We ran HSE06 on NH4AgMg2F6 in I-42m and found that its volume is 9 Å³/atom.
We ran r²SCAN on Al4BeC6Nb12Si in P-6 and found that its volume is 14 Å³/atom.
When Ag7Bi8Br48Cs16In in I4 is calculated with HSEsol, the net moment is 0.0 μB/atom.
When Cu3Ge2Nb2O12 in P-1 is calculated with r²SCAN+U, the theoretical least direct gap is 2.30 eV and the theoretical band gap with spin-orbit coupling is 2.24 eV.
We ran r²SCAN on AlFe2V in R3m and found that its bulk modulus is 236 GPa.
When the (211) facet of L10 PdZn is calculated with r²SCAN, the surface energy is 1.6 J/m2.
We ran r²SCAN on MgTaCN in P4/mmm and found that its volume is 11 Å³/atom.
When Rh2Ru in R-3m is calculated with r²SCAN, the density is 12.44 g/cm³, the energy above competing phases is 6 meV/atom, the cohesive energy is 5.73 eV/atom and the states at Fermi level is 1.09 per eV per atom.
When the (10-1) facet of N3O7Ti6 in Cm is calculated with r²SCAN, the surface energy is 1.1 J/m2.
We ran r²SCAN+rVV10 on AuCsIn3Tl in P4/nmm and found that its mean surface energy of the equilibrium shape is 0.27 J/m², its share of the equilibrium shape on its main form of face is 62 %, its flatness of the equilibrium shape is 2.88, its elongation of the equilibrium shape is 1, its sphericity of the equilibrium shape is 0.73 and its formation energy of a 5 nm particle is -0.156 eV per atom.
We ran r²SCAN+rVV10 on As2Co2SeTe in P2_1 and found that its bulk modulus is 126 GPa.
When Bi2CsK2O12Ta3 in R-3m is calculated with r²SCAN, the net moment is 0.0 μB/atom.
We ran r²SCAN, from the Fermi surface on Ir4MnRe3 in Pmma and found that its mean plasma frequency is 3.86 eV.
We ran HSE06 on AgGaTe3Zn in Cm and found that its theoretical band gap is 1.0 eV.
We ran r²SCAN on MoNa2O4 in P-1 and found that its shear modulus is 10 GPa and its Young's modulus is 26 GPa.
We ran G₀W₀@HSE06 with spin-orbit coupling on Cs9PTe3 in Pm-3m (start: HSE06) and found that its theoretical band gap is 1.8 eV.
We ran r²SCAN on Al2C3Y2 in C2/m and found that its net moment is 0.0 μB/atom.
We ran r²SCAN+U on Mn4O10PbSr3 in Pmn2_1 and found that its net moment is 0.0 μB/atom.
When AlNiO7Tb3 in P6_3 is calculated with r²SCAN+U, the energy of formation is -3.4 eV/atom.
We ran HSEsol on Ca5GaSb12Zn12 in P-31m and found that its density is 5.66 g/cm³ and its energy above competing phases is 31 meV/atom.
We ran r²SCAN on NbSi2 in C222 and found that its shear modulus is 138 GPa and its Young's modulus is 330 GPa. Measurements on NbSi2 (P6222) find a shear modulus of 153.2 GPa (single crystal, resonant ultrasound spectroscopy) and a Young's modulus of 362.8 GPa (single crystal, resonant ultrasound spectroscopy).
We ran RPBE on the (001) surface of Ni3Ir13 in Amm2 and found that its adsorption energy of H by RPBE is -0.47 eV, its adsorption energy of S by RPBE is -1.86 eV and its adsorption energy of H less that of S by RPBE is 1.39 eV.
We ran r²SCAN on C32Co8CuLi7O32 in R3m and found that its density is 1.80 g/cm³ and its cohesive energy is 5.65 eV/atom.
We ran r²SCAN on the (100) facet of Hf5In5Ru8 in Cmmm (slab: large) and found that its adsorption energy of CO by r2SCAN is -0.19 eV.